lead hafnate in #160 / LAK / theoretical largest energy gap near the Fermi level: 3.725 eV / theoretical E_LUMO − E_HOMO: 3.725 eV [observed: PbHfO3 (perovskite, Pbam): band gap = 3.4 eV (optical measurement)]
Ti3TaW4 in #35 / optB88-vdW / N(E) within ~0.2 eV of E_F: 1.211 states/eV per atom
Mg4Au3Ga in #123, substitutional Si on the Ga site, 1 out of 4 / r²SCAN / unit cell dimension a: 3.275 Å / lattice parameter c: 13.21 Å / mean dopant–neighbour distance over the 14 closest atoms: 3.060 Å / volume change per atom: -0.599 %
NbTeSeI2 in #12, isolated sheet, 2L / r²SCAN+D3(BJ) / valence band maximum below the vacuum level: 5.0 eV
(110)-oriented Nb2W2Mo surface in #42, 9.1 Å slab / HISS / theoretical energy gap: 0.0 eV
gamma-indium monoselenide, substitutional Al on the In site (site 2 of 2), 25% Al-doped / HLE17 / theoretical largest energy gap near the Fermi level: 1.333 eV / theoretical E_LUMO − E_HOMO: 1.333 eV [observed: undoped InSe (γ, R3m): band gap = 1.29 eV]
CuAu-ordered copper indium sulfide in #115, substitutional Ge on the Cu site, 1 out of 8 / optB88-vdW (remark: doubtful: it includes the strain energy of another functional's geometry) / substitution energy: 1.8 eV
GdCuCd in P-62m, (10-10) surface, 6.4 Å film / HSE03 (remark: doubtful: it includes the strain energy of another functional's geometry) / surface energy σ: 1.3 J/m^2
GaAl5 in #164, neutral Al-on-Ga antisite, gallium-rich, 24 atoms/cell / r²SCAN / formation enthalpy: -0.2 eV
Mg2AgGaS4 in #121 / GGA-PBEsol / lowest ω_opt(Γ) (< 0 if imaginary): 60.14 cm-1 / ε_∞ (isotropic average): 5.405 / long-wavelength index of refraction (isotropic average): 2.325 / birefringence (n_e − n_o): -0.076
(100)-oriented CsLi2Sb surface in #59, 14.3 Å slab / r²SCAN / theoretical smallest direct gap: 1.538 eV
(10-10)-oriented SrPtIn surface in #189, 6.6 Å slab / HSE / theoretical energy gap: 0.0 eV